First-principles data

evGW0@r²SCAN predicts that tetragonal lead titanate has a calculated Eg of 4.03 eV.
In the lab, Au2Y (I4/mmm) shows a = 3.691, c = 8.959 Å (MoSi2 type). r²SCAN gives Au2Y (I4/mmm) a D_calc of 12.81 g cm⁻³, a mean nearest-neighbor separation of 2.992 Å, a unit-cell parameter a of 3.727 Å, a cell length c of 9.015 Å and a mean distance between the yttrium site and the 10 closest atoms of 3.025 Å.
GGA-PBEsol gives AgInSeTe (R3m) a minimum optical phonon frequency ω_min at the Γ point (imaginary modes negative) of 26.14 cm^-1.
PET-OMAD-S (machine-learned potential) predicts that KNaRbSb (P63mc) has a V/N of 38.4 Å³ per atom.
MACE-MPA-0 (machine-learned potential) gives AgCu4In (Cmmm) an arithmetic mean of the Voigt and Reuss shear moduli of 27.32 GPa, an E_Hill of 75.59 GPa, an isotropic Poisson ratio (VRH) of 0.384, a longitudinal sound velocity vl (polycrystalline) of 3.997 km s⁻¹, a polycrystalline transverse sound velocity of 1.737 km s⁻¹ and a Debye temperature (elastic) of 239.1 K.
r²SCAN predicts that NNi3Sn (Pm-3m) (-1.5% biaxial strain in the (111) plane) has a minimum optical phonon frequency ω_min at the Γ point (imaginary modes negative) of -62.48 cm^-1.
PBEsol+DMFT gives Ge2LaMnPd (I-4m2) (+2% biaxial strain in the (110) plane, other dimensions held) a highest long-lived on-site d-electron moment in the paramagnetic (PM) phase of 3.600 μ_B and a maximum equal-time d-shell moment of 3.738 μ_B.
TPSS predicts that Ru2W2CN (I-4m2) has an average DOS within approximately ±0.2 eV of the Fermi level of 0.873 states/eV per atom.
HSE gives C4CaNi4Sr3 (I-42m) an average DOS within approximately ±0.4 eV of the Fermi level of 0.324 states/eV per atom, a maximum phonon frequency at Γ (simulation cell) of 768.2 cm^-1 and a mixing enthalpy with respect to P42/mmc CaNiC and P42/mmc SrNiC of 4.313 meV per atom.
Experiment gives unstrained CdS (F-43m) a volume of 24.81 Å³/atom (diffraction). r²SCAN-L gives cubic cadmium sulfide (F-43m) (-0.5% biaxial strain in the (110) plane) a V/N of 25.5 Å³ per atom.
HSE06+D3(BJ) predicts that At4La3Se3TeY (Cm) has a directional harmonic mean hole mass ⟨1/mh*⟩⁻¹ of 0.476 mₑ and a mixing enthalpy with respect to Cm La4TeSe3At4 and Cm Y4TeSe3At4 of 12.02 meV per atom.
r²SCAN+rVV10 predicts that AgNi2Ta (P4/mmm) (on the lattice of VNi2Ag) (remark: doubtful) has an average vF of 4.365 10⁵ m/s.
rVV10 predicts that S2Sb (C2) has a calculated direct gap Eg,dir of 1.143 eV.
LDA gives B3N4Sb (P-4m2) an average DOS within approximately ±0.2 eV of the Fermi level of 0.177 states/eV per atom.
In experiments on Cr (Im-3m), the band gap is 0 eV (bcc, a metal, no gap). LDA gives alpha-chromium a calculated Eg of 0.00 eV.
PET-OMat-S+D3(BJ) (machine-learned potential) predicts that N7Sc4Y3 (Immm) has a formation energy per atom of -1.99 eV/atom.
evGW0@PBEsol gives Ag2GaBS4 (I-4) a calculated Eg of 2.66 eV.
HSE gives AuMgZn (Pm) a calculated Eg of 0.00 eV.
r²SCAN+D3(BJ)-ATM predicts that GaAlSb2 (Pmm2) has a directional harmonic mean hole mass ⟨1/mh*⟩⁻¹ of 0.139 mₑ.
r²SCAN+rVV10 predicts that GeSi2Ti2V (Cmmm) has a calculated Eg of 0.00 eV.
GGA-PBEsol predicts that Sr3Ag2Sn2P4 (P-3m1) has a bulk elastic modulus of 50 GPa.
DSH gives AsAuKRb (P21/m) (-2.25% biaxial strain in the (010) plane) a calculated direct gap Eg,dir of 2.028 eV.
HSE predicts that Ga2H2Sr (P-3m1) has an average DOS within approximately ±0.2 eV of the Fermi level of 0.025 states/eV per atom.
HSE gives Hg3MgTe5Zn (R3m) (at 4.5 GPa) a calculated Eg of 0.83 eV.
In experiments on unstrained Ga0.2In0.8Sb (alloy, F-43m), the band gap is 0.23 eV (polycrystal, 300 K, electrical and optical). HSE predicts that GaIn4Sb5 (Imm2) (-1.2% biaxial strain in the (001) plane) has a calculated direct gap Eg,dir of 0.315 eV.
MACE-MPA-0 (machine-learned potential) gives Bi3In5P2 (I-4m2) a V/N of 34.1 Å³ per atom.
HSE12s predicts that PW2 (I4/mcm) has an average DOS within approximately ±0.2 eV of the Fermi level of 0.552 states/eV per atom.
LDA gives YCuOSe (P4/nmm) (at 5 GPa) a V/N of 14.7 Å³ per atom.
optB88-vdW predicts that S3Se3SnZr2 (P3m1) has a calculated Eg of 0.55 eV.
HSE predicts that CuNi2Pt2Ru3 (Fmmm) (+1% biaxial strain in the (001) plane) has an average DOS within approximately ±0.2 eV of the Fermi level of 0.813 states/eV per atom, an energy relative to the unstrained structure of 2.610 meV per atom and a mean in-plane stress (negative in compression) of 3.137 GPa.
SOGGA11-X predicts that Be3HgS3Se (R3m) has a calculated direct gap Eg,dir of 2.952 eV.
HSE gives TaPt3 (P4/mmm) a formation energy per atom of -0.54 eV/atom.